First-principles data

1. PtLa [Cmcm, orthorhombic]: PBEsol density 11.41 g/cm³, mean distance to the nearest neighbour 3.004 Å, lattice constant a 3.940 Å, lattice constant b 10.97 Å, lattice constant c 4.497 Å, mean distance from the La site to its 7 nearest neighbours 3.066 Å; vs experiment: a = 3.974, b = 11.037, c = 4.558 Å (on the paper's own axes)
2. Sn₃In₄Ba [P4/mmm, tetragonal]: PBE density 6.090 g/cm³, mean distance to the nearest neighbour 3.181 Å, lattice constant a 4.851 Å, lattice constant c 11.04 Å, mean distance from the Sn site to its first shell of neighbours 3.143 Å
3. MoSnTe₄ [P3̄m1, trigonal]: rev-vdW-DF2 density 7.100 g/cm³, mean distance to the nearest neighbour 2.873 Å, lattice constant a 3.802 Å, lattice constant c 13.54 Å, mean distance from the Te site to its 3 nearest neighbours 2.873 Å
4. tetragonal NbYO₄ [I4₁/a, tetragonal]: PBEsol density 5.616 g/cm³, mean distance to the nearest neighbour 1.948 Å, lattice constant a 5.170 Å, lattice constant c 10.88 Å, mean distance from the Nb site to its 4 nearest neighbours 1.874 Å; vs experiment: density = 5.7 g/cm³ (fergusonite, tetragonal, natural mineral), a = 5.186, c = 11.075 Å (scheelite type)
5. Ir₄InLiO₈ [F4̄3m, cubic], +2% biaxial strain in the (001) plane: PBE density 9.441 g/cm³, mean distance to the nearest neighbour 2.101 Å, shortest distance from Li to its first shell of neighbours 2.200 Å, longest distance from Li to its first shell of neighbours 2.200 Å, strain normal to the (001) plane -2.452 %
6. SnPbSe₂ [P4mm, tetragonal]: rev-vdW-DF2 density 7.181 g/cm³, mean distance to the nearest neighbour 2.920 Å, lattice constant a 5.232 Å, lattice constant c 4.087 Å, mean distance from the Se site to its 4 nearest neighbours 2.947 Å
7. wolframite-type NbScO₄ [P2/c, monoclinic]: PBEsol density 4.844 g/cm³, mean distance to the nearest neighbour 1.940 Å, lattice constant a 4.812 Å, lattice constant b 5.667 Å, lattice constant c 5.076 Å, β of the conventional cell 91.16 °
8. ordered Mg₀.₂₅Hg₀.₇₅O [Pm, monoclinic]: r²SCAN density 8.896 g/cm³, mean distance to the nearest neighbour 2.109 Å, lattice constant a 5.871 Å, lattice constant b 3.479 Å, lattice constant c 6.306 Å, β of the conventional cell 90.16 °
9. TlInCu₂Co₂ [P6̄m2, hexagonal]: PBE density 10.35 g/cm³, mean distance to the nearest neighbour 2.548 Å, lattice constant a 4.426 Å, lattice constant c 5.338 Å, mean distance from the Tl site to its 11 nearest neighbours 2.772 Å
10. ordered Ta₀.₈Nb₀.₂C [R3̄m, rhombohedral]: PBEsol density 13.27 g/cm³, mean distance to the nearest neighbour 2.219 Å, lattice constant a 3.143 Å, lattice constant c 38.48 Å, mean distance from the Nb site to its 6 nearest neighbours 2.230 Å
11. CaZn3O4 [Amm2]: PBE density 4.377 g/cm³, mean distance to the nearest neighbour 2.011 Å, lattice constant a 3.408 Å, lattice constant b 7.996 Å, lattice constant c 8.360 Å, mean distance from the Ca site to its 4 nearest neighbours 2.209 Å
12. NiIrCo₂As₂ [P6̄2m, hexagonal]: PBE density 10.90 g/cm³, mean distance to the nearest neighbour 2.382 Å, lattice constant a 6.424 Å, lattice constant c 6.631 Å, mean distance from the Ir site to its 4 nearest neighbours 2.431 Å